Cs2CuCoS2Cl [Cccm] by r²SCAN -> net spin moment 0.0 Bohr magnetons per atom
CuNiO2 [#166] by r²SCAN -> net spin moment 0.2 Bohr magnetons per atom
CoTiF8 [Imm2] by r2SCAN+U (remark: the magnetic order is undecided) -> net spin moment 0.1 Bohr magnetons per atom
Mn2TlAsTe [#107] by r2SCANh -> net spin moment 0.0 Bohr magnetons per atom
cesium hexafluorobismuthate [#148] by PBE0 -> net spin moment 0.0 Bohr magnetons per atom
MgSb2O4 [#139] by r2SCAN+rVV10 -> net spin moment 0.0 Bohr magnetons per atom
Ta2OsIrSb2 [#122] by PBE -> net spin moment 0.0 Bohr magnetons per atom
BeSiP2 [#115] by PBE -> net spin moment 0.0 Bohr magnetons per atom
Cs5Rb3Pt4 [#6] by r²SCAN -> net spin moment 0.0 Bohr magnetons per atom
Ti3Bi [#223] by PBE -> net spin moment 0.0 Bohr magnetons per atom
LaRh2Ge2 [#139] by r²SCAN -> net spin moment 0.0 Bohr magnetons per atom
SrLuCuS3 [#63] by r2SCAN+rVV10 -> net spin moment 0.0 Bohr magnetons per atom
K2Na2SiSe4 [#72] by r2SCAN+rVV10 -> net spin moment 0.0 Bohr magnetons per atom
spinel ZnV2O4 by r²SCAN -> net spin moment 0.0 Bohr magnetons per atom
Li5TcO6 [#12] by r²SCAN -> net spin moment 0.0 Bohr magnetons per atom
LiGeBO3 [P21] by HSE06 -> net spin moment 0.0 Bohr magnetons per atom
CsVCl3 [P63/mmc] by r2SCAN+U -> net spin moment 0.0 Bohr magnetons per atom
SrPbS2 [#123] by r2SCAN+rVV10 -> net spin moment 0.0 Bohr magnetons per atom
CaMgP2S6 [R3] by r²SCAN -> net spin moment 0.0 Bohr magnetons per atom
Co8H [#164] by r²SCAN -> net spin moment 1.6 Bohr magnetons per atom
BaCuSb2 [#129] by r²SCAN -> net spin moment 0.0 Bohr magnetons per atom
delafossite CuFeO2 [R-3m] by PBE+U -> net spin moment 0.0 Bohr magnetons per atom [measured: saturation moment per atom = 1.25 μB (delafossite, rhombohedral, powder, in a saturating field, 8 K, pulsed-field magnetization)]
KO3 [Imm2] by HSE06 -> net spin moment 0.0 Bohr magnetons per atom
Ag2ScInS4 [#156] by r2SCAN+rVV10 -> net spin moment 0.0 Bohr magnetons per atom